{"compound": "rhombohedral Zn3Ca2Se5", "space_group": "#160", "method": "AM05", "computed band gap [eV]": 1.39}
{"compound": "monoclinic Al3CuRu2", "space_group": "#6", "system": "keeping the Ag2CuAl3 lattice", "method": "DFT (PBEsol)", "computed band gap [eV]": 0.00}
{"compound": "rhombohedral MgPb3S2Se2", "space_group": "#166", "system": "keeping the Pb3CdS2Se2 lattice", "method": "HISS+SOC", "computed band gap [eV]": 0.57}
{"compound": "MgCrO4", "space_group": "P21/c", "method": "r²SCANh+SOC", "computed band gap [eV]": 4.04}
{"compound": "trigonal Be2CaP2", "space_group": "#164", "method": "HSE06 hybrid DFT", "computed band gap [eV]": 1.39}
{"compound": "monoclinic PbAuNaTe2", "space_group": "#13", "method": "DD-PBE0", "computed band gap [eV]": 1.47}
{"compound": "trigonal Zn4Hg2S3Se3", "space_group": "#156", "method": "GLLB-SC", "computed band gap [eV]": 1.29}
{"compound": "monoclinic CoAuNa2O4", "space_group": "#6", "method": "r²SCANh", "computed band gap [eV]": 3.20}
{"compound": "tetragonal CuLuNO", "space_group": "#123", "method": "HSE06 hybrid DFT", "computed band gap [eV]": 0.00}
{"compound": "rhombohedral MoTe3S8", "space_group": "#166", "method": "HISS", "computed band gap [eV]": 0.00}
{"compound": "tetragonal LaSF", "space_group": "#129", "experiment": "band gap = 2.71 eV (powder, diffuse reflectance)", "method": "HSE06 hybrid DFT", "computed band gap [eV]": 2.34}
{"compound": "monoclinic In3MgBa2", "space_group": "#8", "system": "2 GPa", "method": "optB88-vdW", "computed band gap [eV]": 0.00}
{"compound": "rhombohedral ordered Sr0.5Ca0.5F", "space_group": "#166", "method": "HSE06 hybrid DFT", "computed band gap [eV]": 0.00}
{"compound": "cubic Cu5Sr", "space_group": "#216", "method": "mBEEF", "computed band gap [eV]": 0.00}
{"compound": "tetragonal PdAgMn4Nb6", "space_group": "#139", "method": "optB86b-vdW", "computed band gap [eV]": 0.00}
{"compound": "ZnTe", "experiment": "band gap = 2.3 eV (300 K)", "method": "SCAN", "computed band gap [eV]": 1.62}
{"compound": "4H-SnS2", "system": "shear strain of +3.6% between the [0001] and [1-100] directions", "experiment": "unstrained SnS2 (4-layer polytype, P63mc): band gap = 2.22 eV (optical absorption)", "method": "PBEsol+D3", "computed band gap [eV]": 0.92}
{"compound": "monoclinic PbSe", "space_group": "#11", "system": "1.5 GPa", "experiment": "PbSe (phase not stated) at ambient pressure: band gap = 0.27 eV (bulk)", "method": "TASK", "computed band gap [eV]": 0.87}
{"compound": "K3LuNb2O8", "space_group": "P-3m1", "method": "r2SCAN meta-GGA", "computed band gap [eV]": 4.93}
{"compound": "V3WAl2C2", "space_group": "P3m1", "method": "HSE06 hybrid DFT", "computed band gap [eV]": 0.00}
{"compound": "NaSnH", "space_group": "P21/m", "method": "HSE06 hybrid DFT", "computed band gap [eV]": 0.34}
{"compound": "rhombohedral ordered Mg0.4Cd0.6S0.8Te0.2", "space_group": "#160", "system": "keeping the Mg2Zn3S4Te lattice", "method": "HSE06 hybrid DFT", "computed band gap [eV]": 1.43}
{"compound": "NaCaTeI", "space_group": "R3m", "method": "HSE06 hybrid DFT", "computed band gap [eV]": 3.42}
{"compound": "orthorhombic NiPb2N2", "space_group": "#69", "method": "PBEsol+SOC", "computed band gap [eV]": 0.00}
{"compound": "In2GaAl2Sb5", "space_group": "R3m", "method": "HSE06 hybrid DFT", "computed band gap [eV]": 0.55}
{"compound": "rhombohedral Sc2GeSe", "space_group": "#166", "system": "shear strain of +3.38% between the [0001] and [1-100] directions", "method": "r2SCAN meta-GGA", "computed band gap [eV]": 0.00}
{"compound": "VSn", "space_group": "I4/mmm", "method": "HSE06 hybrid DFT", "computed band gap [eV]": 0.00}
{"compound": "monoclinic ordered Si0.5Ge0.5", "space_group": "#4", "system": "uniaxially strained by -2% along [100]", "experiment": "Si0.5Ge0.5 (alloy, amorphous): optical gap = 1.43 eV (film, hydrogenated a-Si,Ge:H, about 50 at.% Ge, magnetron sputtered, Tauc plot)", "method": "DFT (PBEsol)", "computed band gap [eV]": 0.64}
{"compound": "B1 SrO", "system": "-1.6% equibiaxial strain in (001)", "experiment": "unstrained SrO (Fm-3m): band gap = 5.8 eV", "method": "DFT (PBEsol)", "computed band gap [eV]": 3.07}
{"compound": "hexagonal ZnBaGe", "space_group": "#194", "system": "+1.6% equibiaxial strain in (0001)", "method": "r²SCAN+SOC", "computed band gap [eV]": 0.00}
{"compound": "La2Au", "space_group": "P-3m1", "system": "on the lattice of La2Ir", "method": "HSE06 hybrid DFT", "computed band gap [eV]": 0.00}
{"compound": "chalcopyrite CdSnAs2", "space_group": "I-42d", "experiment": "band gap = 0.26 eV (chalcopyrite, 0 K)", "method": "HISS", "computed band gap [eV]": 0.64}